Relaxed structures from a DFT study of Zr on Cd's site in CdTe (F-43m)

They can include metastable forms and reference structures, such as a clean host or a free molecule. Learned potentials proposed many of the starting structures, and made any amorphous part.

A periodic cell (Cd26Te27Zr, charge +1, net moment 1 μB), relaxed in DD-RSH-CAM with forces of up to 0.12 eV/Å left:
54
Lattice="9.7754 0 -9.7754 0 9.7754 -9.7754 9.7754 9.7754 0" pbc="T T T"
Te 11.381 11.381 -17.971
Te 14.65 14.645 -17.917
Te 17.879 17.904 -17.93
Te 11.401 8.158 -14.663
Te 8.156 11.396 -14.656
Te 14.665 11.415 -14.661
Te 11.418 14.651 -14.666
Te 17.911 14.656 -14.662
Te 14.663 17.908 -14.665
Cd 6.526 6.532 -13.021
Cd 9.78 9.782 -13.015
Cd 13.029 13.03 -13.017
Te 11.404 4.906 -11.41
Te 8.145 8.147 -11.403
Te 14.658 8.152 -11.411
Te 4.902 11.404 -11.404
Te 11.405 11.4 -11.399
Te 17.942 11.394 -11.365
Te 14.675 14.649 -11.409
Te 8.155 14.657 -11.404
Te 11.452 17.909 -11.395
Cd 9.775 6.538 -9.777
Cd 6.528 9.784 -9.773
Cd 13.028 9.78 -9.775
Cd 9.779 13.033 -9.773
Zr 9.772 19.471 -9.778
Cd 6.503 3.286 -9.736
Cd 3.31 6.486 -9.735
Te 11.405 8.145 -8.152
Te 8.147 4.903 -8.145
Te 4.899 8.154 -8.139
Te 8.15 11.401 -8.15
Te 14.65 11.403 -8.147
Te 11.399 14.658 -8.147
Cd 6.483 0.048 -6.482
Cd 3.256 3.271 -6.511
Cd 9.74 3.291 -6.497
Cd 0.029 6.502 -6.486
Cd 6.514 6.528 -6.501
Cd 13.026 6.531 -6.529
Cd 3.279 9.769 -6.498
Cd 9.775 9.777 -6.533
Cd 6.526 13.031 -6.529
Te 4.888 4.883 -4.888
Te 8.153 8.152 -4.884
Te 11.396 11.396 -4.898
Cd 3.299 0.05 -3.293
Cd 0.043 3.296 -3.284
Cd 6.523 3.272 -3.264
Cd 3.267 6.531 -3.272
Cd 9.758 6.498 -3.284
Cd 6.502 9.765 -3.277
Cd 3.27 3.284 -0.039
Cd 6.471 6.481 -0.035
